When trigonal Mg₂HgBeTe₄ (No. 156) is calculated with M08-SO, the calculated energy band gap is 3.10 eV. When Mg2PbHg2Te5 (R3m) is calculated with DFT (PBEsol), the cell volume per atom is 36.1 Å3/atom. We ran PET-MAD-S 1.6 (machine-learned potential) on trigonal Sr₃Mg₂Ag₂As₄ (No. 164) and found that its enthalpy of formation is -1.03 eV/atom. When orthorhombic Bi₂SeO₆ (No. 68) is calculated with HSE12s, the calculated minimum vertical band gap is 3.610 eV and the median photon energy of the optical transitions is 7.935 eV. When rhombohedral AuVS₂ (No. 166) (5 GPa) is calculated with WC, the cell volume per atom is 15.7 Å3/atom. Experiment gives AuVS2 (P63/mmc) at ambient pressure a volume of 16.49 Å³/atom (diffraction). When CuAs2O6 (P-1) is calculated with rev-vdW-DF2, the calculated energy band gap is 0.68 eV. We ran hybrid DFT (HSE06) on Cu2Sb-type MnAlGe (-0.5% [100] uniaxial strain) (remark: doubtful) and found that its cell volume per atom is 16.5 Å3/atom. Experiment gives unstrained MnAlGe (P4/nmm) a volume of 15.15 Å³/atom (diffraction). We ran DFT (r2SCAN) on orthorhombic NbAu₅ (No. 65) (+1% equibiaxial strain in (001)) and found that its largest Nb–ligand distance in the first coordination shell is 2.974 angstrom and its out-of-plane strain ε⊥ for the (001) orientation is -1.558 %. We ran PET-OMAD-S (machine-learned potential) on rhombohedral Au₂PdSn₄ (No. 166) and found that its lowest zone-centre optic mode frequency (negative when imaginary) is 23.00 cm⁻¹. We ran DFT (PBEsol) on monoclinic CsH₃Cd₂S₂O₁₀ (No. 12) and found that its mh* (harmonic average over directions) is 2.321 m_e, its G_VRH is 19.49 GPa, its aggregate Young's modulus Y (VRH) is 49.54 GPa, its polycrystalline Poisson's ratio ν (Hill average) is 0.271 and its polycrystalline longitudinal sound velocity is 3.823 km s⁻¹. We ran PET-OMat-S (machine-learned potential) on tetragonal V₅Ga₄ (No. 139) and found that its G_VRH is 48.87 GPa, its aggregate Young's modulus Y (VRH) is 129.9 GPa, its C11 is 187.3 GPa, its C12 is 76.26 GPa, its C13 is 109.1 GPa and its C33 is 181.5 GPa. We ran PET-MAD-S 1.6 (machine-learned potential) on CuInTe2 (I-42d) and found that its enthalpy of formation is -0.37 eV/atom. In the lab, CuInTe2 (I-42d) shows a formation enthalpy of -107.1 kJ/mol, or -0.2775 eV/atom. When KNaCu2TeSe (P-3m1) is calculated with DFT-LDA (remark: doubtful: it includes the strain energy of another functional's geometry), the enthalpy of formation is -0.55 eV/atom. We ran hybrid DFT (HSE06) on tetragonal CrZr₂NbN₄ (No. 119) (antiferromagnetic order between adjacent (001) planes) and found that its highest spin moment of any atom is 3.132 μB. When tetragonal CrNbCN (No. 123) is calculated with PET-OMat-S (machine-learned potential), the enthalpy of formation is -0.40 eV/atom. We ran SevenNet-l3i5 (machine-learned potential) on hexagonal ScBiIn₂O₆ (No. 187) (remark: without LO-TO splitting) and found that its highest optical phonon frequency at Γ is 571 cm⁻¹. We ran DFT (r2SCAN) on PbGeTe6 (P4/mmm) (+2.4% biaxial strain in the (110) plane, other dimensions held) and found that its calculated energy band gap is 0.00 eV. We ran DFT (PBEsol) on orthorhombic ZrRhPdAg (No. 47) and found that its polycrystalline transverse sound velocity is 2.841 km s⁻¹ and its Debye temperature (elastic) is 375.9 K. We ran SevenNet-l3i5 (machine-learned potential) on orthorhombic Tl₄F₃Br (No. 47) and found that its enthalpy of formation is -1.49 eV/atom. When VNbTaO6 (P42nm) (spins alternating (001) planes) is calculated with DFT (PBEsol), the DOS within ~0.4 eV of EF is 0.415 states/eV per atom, the highest spin moment of any atom is 1.548 μB and the energy relative to the ferromagnetically initialized configuration is -31.50 meV per V atom. We ran DFT (r2SCAN) on monoclinic ordered Hg₀.₂Mg₀.₄Zn₀.₄Se₀.₂Te₀.₈ (No. 8) (-1% equibiaxial strain in (010)) and found that its cell volume per atom is 30.2 Å3/atom. We ran PET-MAD-S 1.6 (machine-learned potential) on rhombohedral InB₄N₃P₂ (No. 160) and found that its bulk modulus K is 198 GPa. When orthorhombic Ti₂CoPd₃Ge₃ (No. 38) is calculated with optB88-vdW (remark: doubtful: it includes the strain energy of another functional's geometry), the enthalpy of formation is -0.41 eV/atom. We ran hybrid DFT (HSE06) on Al3BP3Sb (Amm2) and found that its calculated minimum vertical band gap is 1.568 eV.